When K2Li4Te3 (P4/nmm) is calculated with DD-r2SCANH with spin-orbit coupling, the computed bandgap is 3.89 eV. We ran DFT-HSE06 on CsCd2Zn2Sb3 (P6_3/mmc) and found that its computed bandgap is 0.52 eV. When BaMn3NiP3 (P4/nmm) is calculated with DFT-r2SCAN, the computed bandgap is 0.00 eV. When KDyS2 (R-3m) is calculated with DFT-HSE06 (remark: 4f levels left out), the computed bandgap is 3.14 eV. When CsCuMg2Se3 (P4_2/mmc) is calculated with DFT-HSE06, the computed bandgap is 1.80 eV. We ran DFT-r2SCAN on Cs2SrMgH6 (Fm-3m) and found that its computed bandgap is 3.50 eV. When BiSn2S2Br3 (Cmcm) is calculated with DFT-HSE06, the computed bandgap is 1.32 eV. When (SeS7)2(I2) (C2/m) is calculated with r2SCAN+D4, the computed bandgap is 2.05 eV. When Cs2PoBr6 (Fm-3m) is calculated with G0W0 with spin-orbit coupling, the computed bandgap is 3.41 eV. When Rb2InBr5 (Cmcm) is calculated with DFT-HSE06, the computed bandgap is 3.34 eV. When Cs2AgVCl6 (P-3m1) is calculated with DFT-HSE06, the computed bandgap is 2.50 eV. Measurements on ZnSiAs2 (I-42d) find a band gap of 1.7 eV (chalcopyrite, 300 K, direct). When chalcopyrite ZnSiAs2 is calculated with G0W0 with spin-orbit coupling, the computed bandgap is 1.86 eV. We ran DFT-HSE06 on Li2HgHfF8 (I-4) and found that its computed bandgap is 6.07 eV. We ran DFT-PBE on VMo4B15 (P-6m2) and found that its computed bandgap is 0.00 eV. When Ag4IrO4 (I422) is calculated with DFT-r2SCAN, the computed bandgap is 0.00 eV. When Cs2CoS2 (Ibam) is calculated with DFT-PBE, the computed bandgap is 0.58 eV. When cubic BaCl2 (Fm-3m) is calculated with DD-r2SCANH with spin-orbit coupling, the computed bandgap is 8.62 eV. We ran DFT-r2SCAN on Co2PdBe2 (I4/mmm) and found that its computed bandgap is 0.00 eV. We ran r2SCAN+rVV10 on Cu2GaS2Br (I-4m2) and found that its computed bandgap is 0.69 eV. When KCoFeSe2 (I-4m2) is calculated with DFT-r2SCAN, the computed bandgap is 0.00 eV. Experiment gives GeI2 (P-3m1) a band gap of 2.59 eV (optical measurement). We ran DFT-HSE06 on GeI2 (Fd-3m) and found that its computed bandgap is 2.89 eV. We ran DFT-HSE06 on Si3TeO8 (C2) and found that its computed bandgap is 5.32 eV. When CaNi4Cu (P-6m2) is calculated with DFT-PBEsol, the computed bandgap is 0.00 eV. When ThAl2 (Fd-3m) is calculated with DFT-r2SCAN, the computed bandgap is 0.00 eV.